Calculations on the (11-20) surface of MnRh4Ge2 (R-3m) with r2SCAN yield a specific surface energy of 1.73 J/m2.
Calculations on Ti8C4N3 (C2/m) with r2SCAN yield a volume of 10.4 A^3/atom.
Calculations on Ca4MgO5 (I4) with r2SCAN yield a volume of 13.0 A^3/atom.
With r2SCAN+D4, we obtain for SbB15Se16 (Cm) (no spin) a mass per unit volume of 4.64 g/cm3.
With BEEF-vdW against the same mixture relaxed again, we obtain for Ta5N6 (P63/mcm) (compare: mixture) an E(compound) − E(competing-phase mixture) in BEEF-vdW of 11 meV per atom.
Calculations on BaRu2Ga2B (P4/mmm) with r2SCAN yield a bulk modulus K of 90 GPa.
With r2SCAN, we obtain for CeNi (Cmcm) a maximum atomic magnetic moment μ_max of 0.73 Bohr magnetons, a saturation magnetic polarisation J_s of 0.25 T, a magnitude of the spin polarisation of the Fermi-level density of states of 57 % and an energy by which FM order is favored over the best competing order of 5 meV per magnetic atom.
Calculations on Ag3SbO4 (P4122) (without spin polarization) with HSE06 yield a volume of 14.1 A^3/atom.
With r2SCAN, we obtain for the (100) wurtzite-derived zinc titanium nitride surface an electron affinity (semilocal DFT) of 2.10 eV and a semilocal ionisation potential IP = E_vac − E_V of 4.79 eV.
With r2SCAN+rVV10, we obtain for TiPd5Si (P4/mmm) a bulk modulus K of 198 GPa.
As measured, CdSe (P63mc) has a volume of 28.05 Å³/atom (diffraction). With r2SCAN+rVV10, we obtain for zinc blende cadmium selenide (F-43m) a volume of 28.4 A^3/atom.
With r2SCAN, we obtain for the (211) MgCu8 surface (I4/mmm) a workfunction of 4.27 eV.
Calculations on the (210) CrCoGa2 surface (Fm-3m) with r2SCAN yield a workfunction of 4.41 eV.
With r2SCAN+rVV10, we obtain for the (130) ScPt2Si surface (Cmcm) a specific surface energy of 1.86 J/m2.
With PBEsol, we obtain for Zr5N2 (C2/c) (compare: elements) a GGA-PBEsol atomic volume of 16.81 A^3/atom and a PBEsol formation enthalpy ΔH_f at 0 K of -1.164 eV/atom.
With r2SCAN+D4, we obtain for NbTe3 (Cmcm) a formation energy of -0.43 eV/atom.
With r2SCAN, we obtain for the (103) LaCo8Si5 surface (I4/mcm) a specific surface energy of 2.11 J/m2.
Calculations on the (10-10) GdPdIn surface (P-62m) with r2SCAN yield a specific surface energy of 1.25 J/m2.
With r2SCAN, we obtain for the (0001) Mg3Nb6O11 surface (P-3m1) (remark: may be polar) a specific surface energy of 1.65 J/m2.
Calculations on Y36CrW5O72 (P-1) with r2SCAN yield a mass per unit volume of 5.77 g/cm3, an energy relative to competing phases of 15 meV per atom and a cohesive energy of the solid of 7.06 eV/atom.
With HSE06, we obtain for Na2SiOS2 (Cmc21) a theoretical energy gap of 4.45 eV.
Calculations on pyrochlore terbium titanate with HSE06 (remark: 4f moments left out) yield a net magnetic moment μ of 0.00 μB per atom.
With r2SCAN+U, we obtain for Cu16In7BO32 (C2) a formation energy of -1.08 eV/atom.
Calculations on CrOF (Pmmn) with r2SCAN yield a bulk modulus K of 65 GPa.
With r2SCAN, we obtain for the (100) Ca4RuN4 surface (P-1) a specific surface energy of 0.93 J/m2.
Calculations on PbLa2Te4 (I-42d) with r2SCAN+rVV10 yield a mass per unit volume of 7.21 g/cm3, an energy relative to competing phases of 31 meV per atom and a cohesive energy of the solid of 4.54 eV/atom.
Calculations on ScIn3S6 (I41/amd) with HSE06 yield a theoretical energy gap of 1.77 eV.
In experiments on GeSe (Pnma), the band gap is 1.1 eV (orthorhombic distorted rocksalt). With HSE06+D3, we obtain for orthorhombic germanium monoselenide a theoretical energy gap of 1.38 eV.
Calculations on the (100) In4AsP3 surface (Amm2) with r2SCAN+rVV10 yield a specific surface energy of 0.80 J/m2.
As measured, NiSb (P63/mmc) has a density of 8.1 g/cm³ (breithauptite). With r2SCAN, we obtain for hexagonal nickel antimonide a mass per unit volume of 8.74 g/cm3, an energy relative to competing phases of -75 meV per atom, a cohesive energy of the solid of 3.83 eV/atom and a D(E_F) of 0.43 per eV per atom.
Calculations on Cs24Pr7LuO24 (Cm) with r2SCAN0 (remark: 4f moments left out) yield a net magnetic moment μ of 0.00 μB per atom.
With PBEsol, we obtain for the (10-11) ZrTc2 surface (P63/mmc) a specific surface energy of 2.81 J/m2.